First-principles data

Q: What does rev-vdW-DF2 give for monoclinic AgAuCl4 (silver gold chloride) (C2/m) (+3% uniaxial deformation along [001])?
A: The E_strained − E_unstrained is 1.752 meV per atom and the applied uniaxial stress (σ > 0 for tension) is 0.718 GPa.

Task: estimate the GGA-PBEsol result for tetragonal intermetallic CuPtNiGa (P4/nmm) (same cell size and shape as PtAuNiGa).
Answer: N(E) within ~0.2 eV of E_F 0.482 states/eV per atom

Q: What does PET-MAD-S 1.6 (machine-learned potential) give for orthorhombic intermetallic ScCuGa2 (Cmcm)?
A: The frequency of the lowest Γ-point optical mode (negative values denote imaginary frequencies) is 94.89 cm^-1.

Q: What does PET-MAD-S 1.6 (machine-learned potential) give for hexagonal Ti4InGeN2 (P-6m2)?
A: The frequency of the lowest Γ-point optical mode (negative values denote imaginary frequencies) is 75.95 cm^-1.

Task: estimate the HSE06+D3(BJ) result for rhombohedral Ag2ZrCl6 (silver zirconium chloride) (R-3).
Answer: calculated band gap 4.08 eV

Q: What does DFT-LDA give for hexagonal FeMg6Ge2 (iron magnesium germanide) (P-62m) (-4.5% equibiaxial strain in (11-20))?
A: The total magnetic moment per atom is 0.20 μB per atom.

Q: What does GGA-PBEsol give for rhombohedral PbSrPBr (R3m) (same cell size and shape as BaSrPBr)?
A: The G_H is 10.62 GPa, the Hill Young's modulus E_H is 25.33 GPa, the C11 is 41.46 GPa, the C12 is 9.34 GPa and the C13 is 6.26 GPa.

Q: What does PET-OMat-S (machine-learned potential) give for orthorhombic intermetallic CoPtCuAl3 (Cmmm)?
A: The G_H is 52.73 GPa, the Hill Young's modulus E_H is 141.9 GPa, the ν_VRH is 0.345, the longitudinal sound velocity v_l (polycrystalline) is 5.171 km s⁻¹, the polycrystalline transverse sound velocity is 2.515 km s⁻¹ and the Debye temperature Θ_D from the average sound velocity is 355.7 K.

Task: estimate the HSE06 hybrid DFT result for ZnSe (R3m) (+1.5% biaxial strain in the (0001) plane, other dimensions held).
Answer: mean nearest-neighbour distance 2.487 Å, smallest first-neighbour distance of zinc 2.484 Å and largest Zn–ligand distance in the first coordination shell 2.496 Å

Q: What does HSE12 give for SrPdPb3 (I4mm)?
A: The frequency of the lowest Γ-point optical mode (negative values denote imaginary frequencies) is 36.83 cm^-1.

Q: What does r2SCAN meta-GGA give for trigonal intermetallic Co3CuInBi (P3m1)?
A: The total magnetic moment per atom is 0.47 μB per atom.

Q: What does GGA-PBEsol give for tetragonal CdZrN2 (cadmium zirconium nitride) (I41/amd) (+0.5% uniaxial deformation along [001])?
A: The calculated band gap is 0.55 eV.

Q: What does GGA-PBEsol give for Cs2CdZnF6 (Fm-3m)?
A: The formation enthalpy is -2.48 eV per atom.

Q: What does GGA-PBEsol give for tetragonal intermetallic Ag2CuSn (P4/mmm)?
A: The N(E) within ~0.2 eV of E_F is 0.294 states/eV per atom, the mean magnitude of the group velocity on the Fermi surface is 11.17 10⁵ m/s, the G_H is 29.13 GPa, the Hill Young's modulus E_H is 80.24 GPa, the C11 is 136.5 GPa and the C12 is 105.2 GPa.

Task: estimate the GGA-PBEsol result for monoclinic Ba2SrZr3O9 (barium strontium zirconium oxide) (Pm) (same cell size and shape as Ba2SrTi3O9).
Answer: electron band mass 0.59 m0

Task: estimate the DFT-LDA result for L10 PtFe (P4/mmm) (remark: not the ground state; doubtful: it includes the strain energy of another functional's geometry).
Answer: formation enthalpy -0.14 eV per atom
Experimentally, it has a formation enthalpy of -45.9 kJ/mol (give or take 0.02).

Task: estimate the GLLB-SC result for orthorhombic Sr2HfS4 (strontium hafnium sulfide) (Pbam).
Answer: harmonic mean of the directional hole effective masses 0.728 m0

Q: What does BLYP give for hexagonal TiC (titanium carbide) (P63/mmc) (under an applied pressure of 8 GPa)?
A: The N(E) within ~0.2 eV of E_F is 0.261 states/eV per atom and the mean magnitude of the group velocity on the Fermi surface is 4.064 10⁵ m/s.

Task: estimate the N12-SX result for tetragonal Cs2FeBrF6 (I4/mmm) (opposite spins on successive (110) layers).
Answer: calculated band gap 2.50 eV

Task: estimate the PET-OMat-S (machine-learned potential) result for Ti2Co3Ni2Al3 (P4mm).
Answer: average volume per atom 12.4 A^3/atom

Task: estimate the GGA-PBEsol result for cubic MnAuCoGe (manganese gold cobalt germanide) (F-43m) (remark: without LO-TO splitting).
Answer: highest Γ-point phonon frequency 205 cm^-1

Task: estimate the r2SCAN meta-GGA result for tetragonal Ga2Se2Te (I41md) (-0.75% equibiaxial strain in (001)).
Answer: calculated smallest direct gap 2.130 eV

Task: estimate the HSE06 hybrid DFT result for Heusler MnCo2Si (Fm-3m) (-1.2% biaxial strain in the (001) plane).
Answer: N(E) within ~0.2 eV of E_F 0.195 states/eV per atom, spin polarisation of the electronic states near the Fermi level 73.27 % and largest local magnetic moment (spin contribution) 3.414 μ_B
In experiments on unstrained MnCo2Si (Heusler, Fm-3m), the ordered moment is 3.57 μB (for Mn).

Task: estimate the GGA-PBEsol result for monoclinic HfZrCoSi2 (hafnium zirconium cobalt silicide) (C2/m).
Answer: formation enthalpy -0.96 eV per atom